First-principles data

formula & space group & case & theory & remark & result & lab value \\
\hline
tetragonal Zr$_{9}$S$_{2}$ & I4$_{1}$/amd & (101) facet & DFT (r2SCAN) & - & surface energy per unit area 1.67 J/m^2 & - \\
trigonal MnCo$_{2}$ & P$\bar{3}$m1 & - & DFT (r2SCAN) & - & G 84 GPa; E-modulus 214 GPa & - \\
HfB2O5 & P21/c & - & derived from the RPA on formation and cohesion (on r2SCAN's orbitals) & - & formation energy per oxygen atom in the random phase approximation -4.89 eV & - \\
hexagonal MnNb$_{3}$S$_{6}$ & P6$_{3}$22 & (0001) facet & r2SCAN+rVV10 & - & work function Φ 4.06 eV & - \\
ZrCoSi & Pnma & - & DFT (r2SCAN) & - & formation enthalpy -0.81 eV per atom & - \\
LuMn2Ga2C & P4/mmm & - & DFT (r2SCAN) & - & B$_{0}$ 117 GPa & - \\
monoclinic CaMg$_{3}$Si$_{4}$O$_{12}$ & C2 & - & DFT (r2SCAN) & - & magnetic moment per atom 0.00 μB/atom & - \\
orthorhombic Cs$_{3}$AuPb$_{4}$ & Pmmn & - & DFT (r2SCAN) & - & calculated VBM–CBM gap 0.72 eV & - \\
Sr2PbO4 & Pbam & - & r2SCAN, at 300 K with vibrations & - & vibrationally corrected r²SCAN volume at 300 K 15.89 Å³ per atom & volume 15.47 Å³/atom (diffraction) \\
hexagonal Sr$_{5}$V$_{3}$O$_{13}$ & P6$_{3}$/m & - & r2SCAN+U & - & magnetic moment per atom 0.00 μB/atom & - \\
švenekite (CaH$_{4}$As$_{2}$O$_{8}$) & - & (010) facet & r2SCAN+rVV10 & may be polar & surface energy per unit area 0.55 J/m^2 & - \\
jadeite (NaAlSi$_{2}$O$_{6}$) & - & - & DFT (r2SCAN) & - & cell volume per atom 10.1 Å³ per atom & volume 10.03 Å³/atom (114 K, diffraction) \\
hexagonal VSi$_{2}$ & - & - & r2SCAN+rVV10 & - & cell volume per atom 12.4 Å³ per atom & volume 12.82 Å³/atom (diffraction) \\
GaAl3As4 & P-43m & - & the RPA on formation and cohesion (on r2SCAN's orbitals) & from grey As & compound formation energy from RPA total energies -0.60 eV per atom & - \\
cubic SrRh$_{2}$ & Fd$\bar{3}$m & (100) facet & DFT (r2SCAN) & - & work function Φ 3.17 eV & - \\
cubic Ti$_{3}$SnC & Pm$\bar{3}$m & - & DFT (r2SCAN) & - & mass per unit volume 6.00 g/cm^3; decomposition energy ΔE$_{d}$ (compound minus competing phases) 63 meV/atom; E$_{coh}$ per atom 5.63 eV per atom; N(E$_{F}$) 0.73 per eV per atom & - \\
tetragonal CdIn$_{2}$GeN$_{4}$ & I$\bar{4}$2m & - & AFQMC on cohesion (with the RPA's size correction) & - & AFQMC cohesive energy 3.82 eV per atom; correlation fraction of the cohesive energy (E$_{coh}$^corr/E$_{coh}$) 57.2 % & - \\
cubic CuBe$_{4}$Al & F$\bar{4}$3m & - & DFT (r2SCAN) & - & magnetic moment per atom 0.00 μB/atom & - \\
monoclinic Ba$_{8}$Mn$_{8}$O$_{21}$ & Pm & - & DFT (r2SCAN) & - & cell volume per atom 14.0 Å³ per atom & - \\
orthorhombic PrMgRh & Pnma & - & r2SCAN+rVV10 & - & cell volume per atom 21.9 Å³ per atom & volume 21.75 Å³/atom (diffraction) \\
wolframite-type FeWO$_{4}$ & - & - & hybrid DFT (HSE06) & - & calculated VBM–CBM gap 2.36 eV & - \\
orthorhombic Mo$_{5}$B$_{6}$ & Cmmm & (081) facet & DFT (r2SCAN) & - & surface energy per unit area 2.39 J/m^2 & - \\
tetragonal Mg$_{2}$RuO$_{4}$ & P4$_{1}$22 & - & DFT (r2SCAN) & - & B$_{0}$ 163 GPa & - \\
monoclinic V$_{2}$F$_{7}$ & C2/c & - & r2SCAN+U & - & mass per unit volume 3.03 g/cm^3; decomposition energy ΔE$_{d}$ (compound minus competing phases) 7 meV/atom & - \\
orthorhombic Y$_{3}$RuGe$_{2}$ & Pnma & - & DFT (r2SCAN) & - & G 40 GPa; E-modulus 103 GPa & - \\
monoclinic Zn$_{2}$Sb$_{2}$O$_{7}$ & C2/c & - & hybrid DFT (HSE06) & - & cell volume per atom 14.5 Å³ per atom & - \\
oP10-CrB$_{4}$ & - & (101) facet, spin-paired calculation & DFT (r2SCAN) & - & work function Φ 5.27 eV & - \\
cubic NaBaAlH$_{6}$ & F$\bar{4}$3m & - & DFT (r2SCAN) & the crystal is unstable & H$_{2}$ release energy 0.41 eV per molecule & - \\
monoclinic Fe$_{2}$O$_{2}$(TeO$_{3}$) & P2$_{1}$/c & - & r2SCAN+U & - & magnetic moment per atom 0.00 μB/atom & - \\
orthorhombic CaMgPd & Pnma & (112) facet & DFT (r2SCAN) & - & surface energy per unit area 0.85 J/m^2 & - \\
NaCaCl3 & R-3 & (01-12) surface & r2SCAN+rVV10 & - & surface energy per unit area 0.34 J/m^2 & - \\
tetragonal MgCd$_{2}$ZnTe$_{4}$ & I$\bar{4}$ & - & HSE06+D3 & - & cell volume per atom 31.5 Å³ per atom & - \\